DFT results

monoclinic Ca₂Mn₂VO₈ (C2, no. 5) / HSE06 / net magnetic moment: 0.54 μB/atom
monoclinic Rb₂Li₂PbO₄ (C2/m, no. 12), (0 1 0) face, 6.9 Å film / HSE06 / ionization energy: 4.82 eV
rhombohedral Al4C3 (R-3m) / mTASK / calculated widest gap near the Fermi level: 2.079 eV / calculated gap between filled and empty levels: 2.079 eV; vs measured: band gap = 2.3 eV (single crystal, optical absorption)
hexagonal TiNb₂N₃ (P6̄m2, no. 187), N-site P (P_{N}) (next to 6 Nb), 1 in 12 / r2SCAN+D3(BJ)-ATM+SOC / substitution energy: 3.20 eV
cubic NpTe (Fm3̄m, no. 225), (1 1 0) face, 6.5 Å film / r2SCAN / density of states within about 0.2 eV of the Fermi level: 0.788 states/eV per atom / spin polarisation near the Fermi level: 60.53 % / largest spin moment on one atom: 4.403 μB
cubic Fr₃Bi (Fm3̄m, no. 225), (1 1 0) face, 13.3 Å film / PBEsol (remark: doubtful) / density of states within about 0.2 eV of the Fermi level: 0.699 states/eV per atom
cubic LaFeF₆ (Fm3̄m, no. 225), (0 0 1) face, 4.3 Å film / HSE06 / surface energy: 0.61 J/m2
orthorhombic TiNiSi (Pnma, no. 62), neutral Si-on-Ni antisite (Si_{Ni}), 24-atom cell / LDA / density of states within about 0.4 eV of the Fermi level: 0.595 states/eV per atom
rock-salt CdS (Fm-3m), Er substituting for Cd, 1 in 16 / PBEsol (remark: doubtful) / net spin moment of the cell: 2.332 μB / largest spin moment on one atom: 2.479 μB
orthorhombic Y₃Si (Pnma, no. 62) / PBEsol / density of states within about 0.4 eV of the Fermi level: 1.240 states/eV per atom / shear modulus (Hill average): 30.67 GPa / Young's modulus (Hill average): 78.15 GPa / Poisson's ratio (Hill average): 0.274 / longitudinal speed of sound in a polycrystal: 4.634 km/s / transverse speed of sound in a polycrystal: 2.586 km/s
tetragonal Ca₂Pd₃AuSi₄ (P4̄m2, no. 115), neutral Ca monovacancy (V_{Ca}), 40-atom cell / vdW-DF3-opt1 / density of states within about 0.4 eV of the Fermi level: 0.489 states/eV per atom
orthorhombic Ba₄BiI₅ (Immm, no. 71), neutral Ba monovacancy (V_{Ba}) (6-fold site), 30-atom cell, from the pure elements / r2SCAN+D4 / formation energy: 4.23 eV
monoclinic Cu₂GeTe₃ (Cm, no. 8) / r2SCAN / density of states within about 0.4 eV of the Fermi level: 0.198 states/eV per atom
orthorhombic ordered Ta₀.₇₅Nb₀.₂₅W (Pmmm, no. 47), Ta-site Sc (Sc_{Ta}) (site 1 of 2), 8.33% Sc / r2SCAN / density of states within about 0.4 eV of the Fermi level: 0.791 states/eV per atom
tetragonal RuIr₆Ni (P4/mmm, no. 123), neutral Ir-on-Ni antisite (Ir_{Ni}), 32-atom cell / PBEsol / density of states within about 0.4 eV of the Fermi level: 0.976 states/eV per atom
tetragonal Sr₄Sb₂N (I4/mmm, no. 139), (1 0 0) face, 5.0 Å film / r2SCAN / work function: 3.47 eV
tetragonal Ti₂Rh (I4/mmm, no. 139), (0 0 1) face, 9.7 Å film / HSE06 / calculated band gap: 0.00 eV; vs measured: bulk Ti2Rh (phase not stated): band gap = 0 eV (a metal, no gap)
tetragonal RuPt₄Pd₃ (I4/mmm, no. 139), (1 0 0) face, 7.7 Å film / HSE06 (remark: doubtful: it includes the strain energy of another functional's geometry) / surface energy: 2.00 J/m2
cubic MnSb₂ (Pa3̄, no. 205), (1 1 1) face, 3.7 Å film / PBEsol / mean distance to the nearest neighbour: 2.795 Å / distance between the film's outermost nuclei: 1.828 Å / shortest distance between two atoms: 2.795 Å
TiCo2Ni3Al4 (P4mm), Pb substituting for Al (site 3 of 4), 1 in 16 / TM / density of states within about 0.4 eV of the Fermi level: 0.681 states/eV per atom
tetragonal NiCu₄Ag₂Zn (P4/mmm, no. 123) / mBEEF / calculated band gap: 0.00 eV
Ta5Ti3C8 (C222), neutral Ti-on-Ta antisite (site 2 of 4), 32-atom cell / PBEsol / density of states within about 0.4 eV of the Fermi level: 0.294 states/eV per atom
BeHg6Te7 (R3), Cd substituting for Hg (site 1 of 2), 1 in 12 / HSE06 / calculated widest gap near the Fermi level: 0.517 eV / calculated gap between filled and empty levels: 0.517 eV
zircon-type YbVO₄ / LDA / net magnetic moment: 0.17 μB/atom